Simulation summary

With PBEsol, we obtain for tetragonal Au2Zr (I4/mmm) (remark: without LO-TO splitting) a highest phonon wavenumber at q = 0 (without LO–TO splitting) of 191 1/cm.

Calculations on TaNb3Au (Cmmm) with PBEsol yield an atomic volume of 17 A^3/atom.

Calculations on hexagonal Ge (P-62m) with r2SCAN yield an atomic volume of 19 A^3/atom. In experiments on Ge (Fd-3m), the volume is 22.64 Å³/atom (298 K, diffraction).

With PBEsol, we obtain for orthorhombic GeO8SiSr4 (F222) (+2.25% shear strain between [100] and [001]) an energy relative to the unstrained structure of 0.671 meV atom⁻¹ and a shear stress τ of 0.623 GPa.

With optB88-vdW+SOC, we obtain for orthorhombic AgCoPtSc (Pmmm) a calculated electronic band gap of 0.0 eV.

Calculations on tetragonal GeS2 (P4_2/mnm) with MACE-MPA-0 (machine-learned potential) yield a maximum zone-centre vibrational frequency of the computational cell of 328.2 1/cm.

With HSE06, we obtain for monoclinic Cd3SSnTe3 (Pm) a N(E) within ~0.2 eV of E_F of 0.079 states/eV per atom.

Calculations on Te3SeO8 (C2) with r2SCAN yield an avg. distance from Te to its 4 NNs of 2.016 angstrom and an avg. distance from Se to its 4 NNs of 1.884 angstrom.

With LDA, we obtain for trigonal In4NP2Sb (P3m1) (remark: without LO-TO splitting) a highest phonon wavenumber at q = 0 (without LO–TO splitting) of 517 1/cm.

Calculations on InAl2P2As (I-4m2) (-4.5% biaxial strain in the (110) plane) with GW (G₀W₀@r²SCAN) yield a calculated electronic band gap of 1.8 eV.

Calculations on orthorhombic Hf2N2Se (Immm) with HSE06 yield a calculated electronic band gap of 2.9 eV.

Calculations on tetragonal CaGaGeRh2 (I4mm) with SG4 yield an atomic volume of 18 A^3/atom.

Calculations on trigonal HgO6Pb2Zn3 (P3m1) with LDA (remark: doubtful: the gap is so narrow that the bands may be crossed or inverted) yield a calculated direct gap E_g,dir of 0.219 eV.

With HSE06, we obtain for alpha-O7V2Zn2 (C2/c) (+1.5% shear strain between [010] and [100]) a calculated direct gap E_g,dir of 4.143 eV.

Calculations on Sc2ZrN3 (P-3m1) with r2SCAN yield a N(E) within ~0.2 eV of E_F of 0.167 states/eV per atom, a directionally averaged bare plasma frequency of 4.913 eV, a Drude ħω_p (ab-plane component) of 5.471 eV, a mean ρ_0 × λ over crystal directions of 16.82 10⁻¹⁶ Ω m², an ab-plane ρ × λ of 13.72 10⁻¹⁶ Ω m² and a ρλ along the c-axis of 30.72 10⁻¹⁶ Ω m².

Calculations on tetragonal Fe3Si2W (P4/mmm) with HSE03 yield a N(E) within ~0.4 eV of E_F of 0.300 states/eV per atom.

Calculations on monoclinic CdO4Sn2Zn (Pm) with r2SCAN yield a m_e* of 0.26 mₑ.

With PBEsol, we obtain for orthorhombic Cd3Pd3Zn2 (Immm) an atomic volume of 16 A^3/atom.

Calculations on tetragonal HfMg3Y2 (P4/mmm) with WC yield a N(E) within ~0.2 eV of E_F of 1.097 states/eV per atom.

Calculations on MgZn5SSe5 (Cm) with N12 yield a heat of formation of -0.6 eV/atom.

Calculations on orthorhombic Ag3Pt2 (Immm) with LDA yield a N(E) within ~0.2 eV of E_F of 0.448 states/eV per atom.

Calculations on orthorhombic CuI2Rb3 (Immm) with LAK (remark: doubtful) yield a harmonic mean of the directional hole effective masses of 3.333 mₑ.

Calculations on monoclinic CaCu2Sn2 (C2/m) with PET-MAD-S 1.6 (machine-learned potential) (remark: without LO-TO splitting) yield a highest phonon wavenumber at q = 0 (without LO–TO splitting) of 218 1/cm.

With TPSS, we obtain for Ta2ZrSi6 (C222) a N(E) within ~0.2 eV of E_F of 0.214 states/eV per atom.